Computed values

Crystal & Symmetry & System & experiment & Theory & Calculated energy band gap [eV] \\
\hline
SrSnO$_{3}$ & #74 & under biaxial strain of +2% in the (100) plane, other dimensions fixed & SrSnO3 (Pnma): optical gap = 3.88 eV (298 K, direct allowed, undoped sample, UV-visible absorption) & HSE06 & 3.00 \\
ScGa$_{3}$Al$_{3}$N$_{7}$ & #8 & - & - & mBJ & 3.86 \\
GeO$_{2}$ & #14 & in the unit cell of TiO$_{2}$ & unstrained GeO2 (rutile, P42/mnm): band gap = 4.68 eV & GW (G0W0@r2SCAN) & 3.41 \\
stannite-type Cu$_{2}$CdSnSe$_{4}$ & - & +2.25% shear, axes [100] and [001] & unstrained Cu2CdSnSe4 (I-42m): band gap = 0.96 eV & HSE06 & 0.60 \\
TaNbCN & #166 & - & - & PBEsol & 0.00 \\
Hf$_{2}$Ir$_{3}$Ni$_{3}$ & #47 & under biaxial strain of +1.5% in the (010) plane, other dimensions fixed & - & PBEsol & 0.00 \\
A15 Nb3Si & Pm-3n & +2.4% biaxial strain in the (111) plane & unstrained Nb3Si (A15, Pm-3n): band gap = 0 eV (a metal, no gap) & HSE12 & 0.00 \\
FeCoNi$_{6}$ & #63 & - & - & PBEsol+DMFT & 0.00 \\